Simulation summary

formula & symmetry & system & method & remark & result & lab value \\
\hline
Mo3ReS7Te & P3m1, #156 & neutral point defect Re_Mo (site 1 of 3), 36-atom host supercell, chemical potentials taken from the elemental phases & MACE-MPA-0 (machine-learned potential) & doubtful: it includes the strain energy of another functional's geometry & defect formation energy 1.2 eV & - \\
AuInSn & C2/m, #12 & - & DFT (PBE) & - & energy of formation -0.1 eV/atom & - \\
BN & Fmm2, #42 & 2D sheet, thickness of 2 layers & DFT (PBE) & - & electron affinity 1.6 eV & BN (cubic, F-43m): electron affinity -0.3 eV \\
AlOF & Pmmn & sheet, 2 layers & PBE+D3(BJ) & - & electron affinity 2.3 eV & - \\
ordered GaTe0.5Se0.5 & P-3m1, #164 & - & HSE06@PBE & - & calculated smallest direct gap 1.020 eV & GaTe0.5Se0.5 (alloy, monoclinic, C2/m): band gap 1.8 eV (nanostructure, photoluminescence) \\
rock-salt NiO (110) & - & 7.2 Å slab & DFT (LDA) & doubtful & surface energy 1.3 J/m2 & - \\
ordered Sc0.8In0.2N & I4/m, #87 & - & PET-OMAD-S (machine-learned potential) & without LO-TO splitting & top optical phonon 550 cm-1 & - \\
ordered In0.5Al0.25Ga0.25As0.75Sb0.25 & Pmm2, #25 & - & DFT (PBEsol) & - & volume 27 Å³/atom & - \\
AlAs & - & (10-10) slab, thickness ≈ 14 Å & WC & - & calculated band gap 1.4 eV & - \\
ordered W0.5Mo0.5SSe & Pm, #6 & point defect N_S (site 3 of 4), doped with 25% nitrogen & PBE+D3(BJ) & - & lattice constant a 5.517 Å; lattice constant b 3.188 Å; lattice constant c 12.55 Å; mean distance from the doped site to its 3 nearest neighbours 2.000 Å; change in volume per atom -1.262 % & - \\
Ge3C & P-6m2 & (11-20) surface, 9.1 Å film & DFT (PBE) & - & electron affinity 4.3 eV & - \\
rock-salt InN (110) & Fm-3m, #225 & 11.5 Å slab & PBE+D3 & doubtful: it includes the strain energy of another functional's geometry & surface energy 1.8 J/m2 & - \\